evGW0@r2SCAN predicts that KB3S5 (P1, No. 1) (+2.4% uniaxial deformation along [010], cell otherwise fixed) has a calculated Eg of 4.73 eV.
BLYP gives MgBaC2O6 (R-3, No. 148) a calculated Eg of 4.36 eV.
BEEF-vdW predicts that VTaSi2SbP (P4mm, No. 99) has a calculated Eg of 0.00 eV.
r2SCAN+D3(BJ) predicts that InGa2PBi2 (I-4m2, No. 119) has a calculated Eg of 0.00 eV.
hybrid DFT (HSE06) gives magnesium selenide (MgSe) (P4_2/mnm, No. 136) (external pressure of 3 GPa) a calculated Eg of 3.83 eV. When MgSe (zinc blende, F-43m) at ambient pressure is measured, the band gap is 4.05 eV (300 K).
DD-PBE0 gives barium zirconium nitride (BaZrN2) (P4/nmm, No. 129) a calculated Eg of 2.06 eV. As measured, it has a band gap of 1.97 eV (polycrystal, optical absorption edge).
hybrid DFT (HSE06) predicts that Al2InB2As5 (R3m, No. 160) (under +3.38% shear between [11-20] and [0001]) has a calculated Eg of 0.23 eV.
hybrid DFT (HSE06) predicts that indium gold antimonide (InAu2Sb) (R-3m, No. 166) (uniaxial strain ∥ [1-100]: +2.4%) has a calculated Eg of 0.00 eV.
PBE0 predicts that alpha-vanadia (uniaxial strain ∥ [010]: +4.5%) has a calculated Eg of 4.08 eV. Experimentally, V2O5 (Pmmn) has a band gap of 2.17 eV (n-type, bulk oxide).
DD-RSH-CAM gives HgAcO6I (P312, No. 149) a calculated Eg of 4.70 eV.
hybrid DFT (HSE06) gives Au2RbK2CsP2 (Pm, No. 6) a calculated Eg of 1.53 eV.
hybrid DFT (HSE06) predicts that cesium rubidium potassium oxide (CsRbK2O4) (C2, No. 5) has a calculated Eg of 3.75 eV.